Computed values

According to r2SCAN+U, MgMoO4 (F-43m) has a volume of 25.9 Å³/atom. Experiment gives MgMoO4 (C2/m) a volume of 13.23 Å³/atom (293 K, diffraction). According to r2SCAN+U, lithium orthovanadate (Li$_{3}$VO$_{4}$) (Pmn2$_{1}$) has a magnetic moment of 0.00 μB/atom. According to DFT (r2SCAN), V$_{5}$O$_{11}$ (C2) has a largest atomic moment of 0.67 μB, a magnetisation of 0.06 T, a size of the spin polarisation at Fermi level of 52 % and a lead of parallel spins over the best other order of -11 meV per magnetic atom. At the r2SCAN+rVV10 level, Mo$_{2}$SiS$_{6}$ (Aem2) shows a density of 3.34 g/cm³, an energy above competing phases of 29 meV/atom and a cohesive energy of 4.80 eV/atom.